Calculated properties

r2SCAN predicts that the (010) monoclinic HfZrW₂C₄ surface in C2/m (7.9-Å-thick slab) has a theoretical energy gap of 0.00 eV.
HSE12 gives the (112̄0) rhombohedral K₄ZnSb₂ surface in R3̄m (14.8-Å-thick slab) a theoretical energy gap of 1.18 eV.
HISS predicts that trigonal Nb₃TeCl₇ in P3̄m1 has a theoretical energy gap of 1.98 eV.
HSEsol gives the (100) tetragonal Hf₄Se surface in I4̄2d (16.5-Å-thick slab) a theoretical energy gap of 0.00 eV.
TASK gives the (100) tetragonal YbNi₂Ge₂ surface in I4/mmm (4.0-Å-thick slab) (remark: 4f levels left out) a theoretical energy gap of 0.00 eV. When bulk YbNi2Ge2 (I4/mmm) is measured, the band gap is 0 eV (a metal, no gap).
vdW-DF3-opt1 predicts that the (010) monoclinic Pb₅SnS₆ surface in C2/m (18.7-Å-thick slab) has a theoretical energy gap of 0.00 eV.
SG4 gives orthorhombic Ag₃GeTe₄ in Pmn2₁ a theoretical energy gap of 0.00 eV.
r²SCAN+D3(BJ)-ATM predicts that the (110) surface of Sc5Cu4Al in P4/mmm (9.1 Å film) has a theoretical energy gap of 0.00 eV.